| Compound | Space group | System | measured | Method | Remark | Computed band gap [eV] |
|---|---|---|---|---|---|---|
| ordered Sn0.5Si0.5O2 | P2, no. 3 | (001) biaxial strain, ε = +1% | - | GLLB-SC | - | 5.6 |
| Ru2PS2Br | P21, no. 4 | - | - | r²SCAN+SOC | - | 0.0 |
| Ag2SnWS6 (silver tin tungsten sulfide) | R3, no. 146 | - | - | PW91 | - | 0.0 |
| Sr2CdWO6 (strontium cadmium tungsten oxide) | I4/m, no. 87 | fixed Sr2MgWO6 cell | - | DFT-LDA | - | 2.9 |
| wurtzite cadmium monosulfide | - | - | band gap = 2.4 eV (greenockite) | PBE0@PBE | - | 2.8 |
| anatase-type ZrO2 | I41/amd | -0.75% uniaxial strain along [001] | unstrained ZrO2 (phase not stated): band gap = 5.8 eV (indirect) | PBE0@PBE | - | 6.6 |
| MgZnO2 | P3m1 | -1.6% uniaxial strain along [0001] | Mg0.5Zn0.5O (alloy): band gap = 4.5 eV (film, metastable solid solution) | GW (G0W0 from PBE) | - | 3.5 |
| CsCl-type RhFe | - | - | - | RPBE | - | 0.0 |
| Sn2GeSi7 | Cm | -1% biaxial strain in the (010) plane | - | DFT (PBE) | - | 0.4 |
| ordered MgS0.5Se0.25Te0.25 | P3m1, no. 156 | -4.5% biaxial strain in (0001), no Poisson relaxation | - | GW (G0W0 from PBE) | - | 2.5 |
| bismuth monotelluride | R-3m, no. 166 | (0001) biaxial strain, ε = +1% | - | r2SCAN meta-GGA | - | 0.0 |
| ordered W0.75Mo0.25Se1.75Te0.25 | P3m1, no. 156 | +1% uniaxial deformation along [1-100] | - | GFN1-xTB (tight binding) | - | 0.8 |
| Hf2Si2SO7 | Cm, no. 8 | [100]–[010] shear strain: +3.6% | - | DFT (PBE) | - | 3.5 |
| InGaAs2 | P3m1 | - | Ga0.5In0.5As (alloy): band gap = 0.8 eV (polycrystal, 100 K, direct, n = 5e16 to 2.5e18 cm-3, photoconductivity) | HSE06 hybrid DFT | - | 0.3 |
| Pb2SSe | Pmm2 | +0.5% uniaxial strain along [010] | unstrained PbS0.5Se0.5 (alloy, Fm-3m): band gap = 0.33 eV (300 K) | WC | doubtful | 0.3 |
| ordered LiTa0.5Nb0.5O3 | Amm2, no. 38 | - | - | DFT (PBE) | - | 3.4 |
| SiSn | P-6m2 | - | - | PBEsol0 | - | 1.3 |
| A15 niobium-three-tin | - | at 3 GPa | Nb3Sn (A15, Pm-3n) at ambient pressure: band gap = 0 eV (a metal, no gap) | WC | - | 0.0 |
| In2GaTe2Se | P3m1, no. 156 | (0001) biaxial strain, ε = -1.5% | - | DFT-LDA | - | 0.0 |
| KSbS2 | R-3m | - | KSbS2 (C2/c): band gap = 1.67 eV (polycrystal, 300 K, database entry flagged as not calculated) | GW (G0W0 from PBE) | - | 1.6 |
| ScGa2AlO6 (scandium gallium aluminum oxide) | Cm, no. 8 | (100) biaxial strain, ε = +0.75% | - | DFT (PBE) | - | 2.7 |
| LiFeS2O8 | C2/m | - | - | SCAN | - | 1.4 |
| CsAgFCl | P4/mmm, no. 123 | - | - | GW (G0W0 from PBEsol) | - | 3.0 |
| ditantalum pentoxide | Cmmm, no. 65 | (001) biaxial strain, ε = +1.6% | Ta2O5 (phase not stated): band gap = 4.0 eV (n-type) | DFT-LDA | - | 2.0 |
| WZ indium monophosphide | - | - | InP (P63mc): band gap = 1.42 eV (nanostructure, 300 K, photoluminescence) | GW (G0W0 from PBE) | - | 1.4 |
| Ga4SeS3 | P3m1 | -0.8% biaxial strain in the (0001) plane | - | RPBE+D3(BJ) | - | 1.6 |
| MoReSe4 (molybdenum rhenium selenide) | - | atomically thin sheet, in-plane uniaxial ε = +0.8%, ⊥ shortest lattice translation | - | DFT-LDA | - | 0.0 |
| AgP2BiSe6 | - | atomically thin sheet, strained +1.5% along both in-plane axes | - | DFT (PBE) | - | 1.4 |
| ZrVSi2 (zirconium vanadium silicide) | P21/m, no. 11 | - | - | r2SCAN meta-GGA | - | 0.0 |
| B4N3P | R-3m, no. 166 | [1-100]–[11-20] shear strain: +3% | - | r²SCAN+D3(BJ) | - | 2.8 |
| AlB5N3As3 | C2 | - | - | RPBE+D3 | - | 1.0 |
| Zn2InGa3O8 | R-3m | on the lattice of Zn2InAl3O8 | - | SCAN | - | 2.9 |